GaB3N2Sb2 (space group Pmm2), on the lattice of GaB3N2As2 by HSEsol → theoretical band gap 0.00 eV
cubic TiBaO3 (space group Pm-3m), uniaxial ε_[001] = +2%, ε_⊥ = 0 by revPBE (remark: doubtful) → hole mass (harmonic mean over directions) 1.147 m_e
tetragonal Ir2GdKS6 (space group P4/mmm) by HSEsol → theoretical band gap 0.00 eV
monoclinic SnCO4 (space group Cc) by PBE+D3(BJ) → mean electron effective mass 0.60 m_e
hexagonal InTe (space group P6_3/mmc), using the InSe cell parameters by PBE+D3(BJ) (remark: without LO-TO splitting) → highest zone-center phonon frequency 238 cm-1
tetragonal PdCoFe2 (space group P4/mmm) by MACE-MPA-0 (machine-learned potential) → volume 12.9 Å³/atom
cubic AuPt (space group Pm-3m) by MACE-MPA-0 (machine-learned potential) → formation energy 0.14 eV/atom
cubic RuFe (space group Pm-3m) by MACE-MPA-0 (machine-learned potential) → formation energy 0.15 eV/atom
orthorhombic ordered AlP0.25Sb0.75 (space group Pmm2), (001) plane strained biaxially by +2% by PBE+D3 → mean electron effective mass 0.18 m_e
ScGa2AlSe6 (space group R3) by hybrid DFT (HSE06) → theoretical band gap 1.50 eV
Ga5AlPAs5 (space group P3m1), +0.5% uniaxial strain along [1-100] by DFT (PBE) → lattice constant a 4.034 Å, lattice constant c 19.87 Å, density 4.646 g/cm³, mean distance to the nearest neighbour 2.459 Å, shortest distance from As to its first shell of neighbours 2.469 Å, longest distance from As to its first shell of neighbours 2.500 Å
trigonal Sn2GeSeTe2 (space group P3m1) by PBE0@PBE → theoretical smallest direct gap 1.055 eV
rhombohedral AlGaLu2O6 (space group R3) by DFT (r2SCAN) → mean electron effective mass 0.39 m_e
orthorhombic AlGaFe4B4 (space group Cmmm) by DFT (PBEsol) → formation energy -0.39 eV/atom
tetragonal GaInMn6C2 (space group P4/mmm), +3% equibiaxial strain in (001), other strain components zero by AM05 → net magnetic moment 1.30 μB/atom
rhombohedral TiFe2SrO6 (space group R3) by MACE-MPA-0 (machine-learned potential) → volume 11.8 Å³/atom
gamma-Fe2SiO4 by PET-OMat-S (machine-learned potential) → volume 10.3 Å³/atom; vs measured: volume = 9.98 Å³/atom (293 K, diffraction)
InAl2BP4 (space group P3m1), +1.5% uniaxial strain along [0001], other dimensions held by GFN1-xTB (tight binding) (remark: without LO-TO splitting) → highest zone-center phonon frequency 624 cm-1
trigonal GaSrGeH (space group P3m1) by MACE-MPA-0 (machine-learned potential) → bulk modulus 45 GPa
LaCuOTe (space group P4/nmm) by DFT (PBEsol) → formation energy -1.94 eV/atom
Ga3As2P (space group I-4m2) by DFT (PBE) → shear modulus (Hill average) 44.02 GPa, Young's modulus (Hill average) 108.0 GPa, elastic constant C11 132.1 GPa, elastic constant C12 20.63 GPa, elastic constant C13 45.05 GPa
monoclinic Ag2CO3, shear strain of +3.6% between the [100] and [010] directions by HSE06@PBE → theoretical smallest direct gap 2.587 eV
monoclinic InTiN2 (space group C2/m), +0.5% axial strain in the [010] direction by MACE-MPA-0 (machine-learned potential) → volume 11.4 Å³/atom
tetragonal PbSnBa2O6 (space group P4/mmm) by DFT (PBEsol) → lattice constant a 4.212 Å, lattice constant c 8.435 Å, density 7.729 g/cm³, mean distance to the nearest neighbour 2.254 Å, shortest distance from Ba to its first shell of neighbours 2.947 Å, longest distance from Ba to its first shell of neighbours 3.014 Å